## Zr2TiN3 (C2/m), -1.6% uniaxial strain along [010]
GGA-PBE results
atomic volume: 11.2 Å3/atom

## PbSi3C3Sn (#156)
rev-vdW-DF2 results
atomic volume: 15.3 Å3/atom

## huntite-type GdAl3B4O12
PBE+U results
atomic volume: 9.3 Å3/atom
measured: volume 9.06 Å³/atom (diffraction)

## PtCuAl2 (#164)
GGA-PBEsol results
atomic volume: 15.9 Å3/atom

## PdSe2 (Pa-3)
PET-OMat-S (machine-learned potential) results
atomic volume: 20.6 Å3/atom
measured: PdSe2 (Pbca): volume 21.20 Å³/atom (diffraction)

## Si8C7Ge (Pm)
PET-OMAD-S (machine-learned potential) results
atomic volume: 11.4 Å3/atom

## ordered Hf0.5Zr0.5H2 (#123)
GGA-PBEsol results
remark: doubtful: the cells may differ in a second way, such as a distortion that only some of them made, so their differences needn't come from the stated change
atomic volume: 8.7 Å3/atom

## RbZn4As3 (#123)
r²SCAN results
atomic volume: 22.4 Å3/atom
measured: volume 22.52 Å³/atom (200 K, diffraction)